When fluorine on the oxygen site (FO) (next to 1 Si) in sillimanite (Al2O5Si) (1 out of 20) is calculated with r2SCAN meta-GGA, the cell length a is 7.715 Å, the unit-cell parameter b is 5.831 Å, the unit-cell parameter c is 7.561 Å, the average distance from the dopant atom to the nearest neighboring atom is 1.759 Å and the ΔV_atom/V_atom is 2.541 %.
We ran DFT (PBEsol) on HgN2Si (R3m, #160) and found that its cell length a is 3.121 Å and its unit-cell parameter c is 17.61 Å.
When yttrium on the lanthanum site (YLa) in LaLi3Mn2 (P6/mmm, #191) (1 out of 6) is calculated with DFT (PBEsol), the cell length a is 5.166 Å, the unit-cell parameter c is 4.843 Å, the mean dopant–neighbour distance over the 6 closest atoms is 2.966 Å and the ΔV_atom/V_atom is -1.006 %.
When ordered Ta0.5Nb0.5S2 (P6_3/mmc, #194) is calculated with PBE+D3(BJ), the cell length a is 3.312 Å and the unit-cell parameter c is 23.02 Å.
We ran DFT (PBE) on boron on the carbon site (BC) (site 4 of 6) in C6Si5Sn (Cm, #8) (1 out of 12) and found that its cell length a is 16.63 Å, its unit-cell parameter b is 3.179 Å, its unit-cell parameter c is 5.267 Å, its mean dopant–neighbour distance over the 4 closest atoms is 2.002 Å and its ΔV_atom/V_atom is 1.635 %.
When AuMnSn (F-43m) is calculated with r2SCAN meta-GGA, the cell length a is 6.348 Å. In the lab, it shows a = 6.333 Å (powder X-ray diffraction).
When NaAgCl2 (P3m1) is calculated with DFT (PBEsol), the cell length a is 3.948 Å and the unit-cell parameter c is 18.71 Å.
We ran DFT (PBEsol) on Al2C4Ta3Ti3 (P-3m1, #164) and found that its cell length a is 3.077 Å and its unit-cell parameter c is 18.61 Å.